Simulation summary

* tetragonal LaN2Ni2Sr(001) surface in P-4m2, terminated at a different atomic plane: r2SCAN surface energy 1.55 J/m2
* orthorhombic K2O2Zn in Ibam: the study of doping limits (r2SCAN, against HSE06's band edges) p-type doping limit above the valence-band top 0.07 eV, n-type doping limit below the conduction-band bottom 0.58 eV
* orthorhombic PdSbZr in Pnma: r2SCAN density 8.97 g/cm³, energy above competing phases 29 meV/atom, cohesive energy 4.92 eV/atom, states at Fermi level 0.41 per eV per atom
* Ba in 10 nm of Ga19In17N36: HSE06 with charge correction, with the valence edge from PBE+U shifted to HSE06 level above the valence edge 1.075 eV
* CdS4Sc2 thiospinel: r2SCAN+rVV10 density 3.55 g/cm³, energy above competing phases -22 meV/atom, cohesive energy 4.98 eV/atom
* tetragonal Gd3IO4 in I-4m2, U: 5, valence: 3: r2SCAN+U, with Gd³⁺ and U = 5 eV position of the highest filled 4f level by r2SCAN+U -5.2 eV, position of the lowest empty 4f level by r2SCAN+U 6.2 eV
* Si: silicon with 2 Pd and 1 H added, in charge state −1, structure 736fd6: our DFT code (PBEsol) energy from the start -0.35 eV
* 100 nm of Ge with 1×10²⁰ cm⁻³ P on 1×10¹⁷ cm⁻³ Ga, after 6000 s at 680 °C: VASP (PBE) active dopant at the surface 6.61 10¹⁹ cm⁻³
* trigonal GaHgIO6 in P312: HSE06 calculated least direct gap 2.82 eV
* hexagonal Cs2F6Te in P6_3mc: r2SCAN+rVV10 density 4.56 g/cm³, energy above competing phases -11 meV/atom, cohesive energy 3.75 eV/atom
* Pd epilayer grown at 0.5 monolayers/s on a +2%-strained Pd(100) substrate held at 400 K: PBE terrace barrier 0.750 eV, descent barrier 0.844 eV
* ThCr2Si2-type Co2S2Tl: r2SCAN largest atomic moment 2.17 μB, magnetisation 0.00 T, size of the spin polarisation at Fermi level 0.0 %, lead of parallel spins over the best other order -8 meV per magnetic atom; vs experiment: ordered moment = 0.82 μB (for Co, saturated moment per Co), net moment = 0.328 μB/atom (from the saturation magnetisation)